## HfMoTiN3 (P3m1)
PET-OMat-S (machine-learned potential) results
cell volume per atom: 10.5 Å^3/atom

## full-Heusler AlFe₂V, uniaxial strain ε = -1.5% along [001]
DFT (PBEsol) results
cell volume per atom: 11.1 Å^3/atom

## Ag3Cd (P63/mmc), +2% uniaxial strain along [11-20]
PET-OMat-S (machine-learned potential) results
cell volume per atom: 18.6 Å^3/atom

## RbO (Immm)
DFT-LDA results
cell volume per atom: 20.5 Å^3/atom

## BaNa₂NBr (P4/mmm)
MACE-MPA-0 (machine-learned potential) results
cell volume per atom: 26.6 Å^3/atom

## silicon-II
DFT (PBEsol) results
cell volume per atom: 15.0 Å^3/atom
lab value: Si (Fd-3m): volume = 20.02 Å³/atom (300 K, diffraction)

## barium iron niobate (Ba₂FeNbO₆) (Amm2), NSP calculation
DFT (PBE) results
cell volume per atom: 13.0 Å^3/atom

## GeSi3 (Cm), +1.5% uniaxial strain along [100]
DFT (PBEsol) results
cell volume per atom: 21.0 Å^3/atom